Computed values

rSCAN gives Rh5Sn (space group R32) a volume per atom of 14.7 Å^3/atom.

HSE gives TiAl3-type VPd3 ((001) in-plane biaxial strain of -1%) (remark: doubtful: the run may have ended in a false, metastable or unconverged electronic or spin state) a volume per atom of 14.4 Å^3/atom. In the lab, unstrained VPd3 (I4/mmm) shows a volume of 14.34 Å³/atom (diffraction).

GGA-PBEsol predicts that chalcostibite CuSbS2 (pressurized to 4 GPa) has a computed E_g^dir of 1.049 eV. In the lab, CuSbS2 (Pnma) at ambient pressure shows a smallest direct gap of 1.6 eV (300 K, optical absorption).

HSE gives Ca3Mg3La4 (space group P2/m) a ΔH_f of -0.03 eV per atom.